Simulation summary

Ta2O5 (space group Immm) by DFT-HSE06 → net magnetic moment 0.0 μB/atom
Cd4Ta2O9 (space group P2_1/c), (20-1) facet by DFT-r2SCAN → surface energy 1.1 J/m2
Al2Te5 (space group C2/c) by r2SCAN+rVV10 → formation energy -0.4 eV/atom
La6Be3Sc4Si3O24 (space group I-43d) by DFT-HSE06 → formation energy -3.3 eV/atom
CuMg30AlTi8N32 (space group P1) by r2SCANh → net magnetic moment 0.0 μB/atom
Sc7Ni3Zn2 (space group C2/m) by DFT-r2SCAN → formation energy -0.3 eV/atom
RbPt2Ge2 (space group Fmmm) by DFT-r2SCAN → volume 25 Å³/atom
Zr9Au4C6 (space group R-3m) by DFT-r2SCAN → volume 16 Å³/atom
Na2ThMoO6 (space group Pna2_1) by DFT-r2SCAN → volume 15 Å³/atom
Sr16Bi8Sc7RhO48 (space group P-1) by r2SCANh → computed band gap with spin-orbit coupling 1.90 eV, density 6.49 g/cm³, energy above competing phases 4 meV/atom
Cs2NaGdH4F2 (space group I4/mmm) by PBEsol ΔSCF, scaled to measurement → estimated energy of Ce³⁺'s lowest 4f-5d absorption 2.36 eV
Zn4(O2)(SeO4)3 (space group I-4) by DFT-HSE06 → computed least direct gap 4.03 eV, computed band gap with spin-orbit coupling 3.98 eV, density 3.41 g/cm³, energy above competing phases 103 meV/atom